Simulation summary

Crystal & Space group & System & Theory & Remark & Result & experimental value \\
\hline
rock-salt NaH & - & under uniaxial strain of -2.4% in the [001] direction & PBEsol & without LO-TO splitting & maximum zone-center phonon frequency (no LO-TO splitting) 614 cm^-1 & unstrained NaH (Fm-3m): highest zone-centre phonon 500.3 cm⁻¹ (powder, zone-centre TO phonon) \\
rhombohedral Pb₂SnTiO₆ (lead tin titanium oxide) & R3m, #160 & - & r2SCAN & - & average volume per atom 13.1 Å³ per atom & - \\